First-principles data

[DFT-r2SCAN] BaIrGe3 (space group I4mm): mean atomic volume = 21 Å³ per atom
[DFT-r2SCAN] SnGe3 (space group R3m): mean atomic volume = 26 Å³ per atom
[HISS] Mg2PtAl (space group P63/mmc, No. 194): mean atomic volume = 18 Å³ per atom
[DFT-HSE06] HgSb2S4 (space group C2/m): mean atomic volume = 27 Å³ per atom
[DFT (LDA)] WC-type TaC (space group P-6m2): mean atomic volume = 11 Å³ per atom [measured: TaC (Fm-3m): volume = 11.04 Å³/atom (diffraction)]
[GFN1-xTB (tight binding)] GaAl3P2As2 (space group Amm2, No. 38), external pressure of 2 GPa: mean atomic volume = 21 Å³ per atom
[PET-OMat-S (machine-learned potential)] HgZn4Te5 (space group I-4m2, No. 119): mean atomic volume = 31 Å³ per atom
[PET-MAD-S 1.6 (machine-learned potential)] Co2SbAsO2 (space group P21, No. 4): mean atomic volume = 12 Å³ per atom
[optPBE-vdW] NbVAu2 (space group P4/mmm, No. 123), (110) biaxial strain, ε = +0.75%: mean atomic volume = 17 Å³ per atom
[DFT-HSE06] β-BaZrP2O8: mean atomic volume = 15 Å³ per atom
[DFT-PBEsol] W2IrNi (space group Pmm2, No. 25): mean atomic volume = 14 Å³ per atom
[DFT-r2SCAN] RuRhAl (space group Cmcm): mean atomic volume = 14 Å³ per atom
[revTPSS] YGaH6 (space group R-3m, No. 166): mean atomic volume = 8 Å³ per atom
[DFT-PBEsol] InAl4BAs6 (space group P3m1, No. 156): mean atomic volume = 22 Å³ per atom
[DFT-HSE06] Mg2ZrIn (space group C2/m, No. 12): mean atomic volume = 21 Å³ per atom
[PET-MAD-S 1.6 (machine-learned potential)] lead diselenide (space group I4/mcm, No. 140), (001) biaxial strain, ε = -0.75%: mean atomic volume = 27 Å³ per atom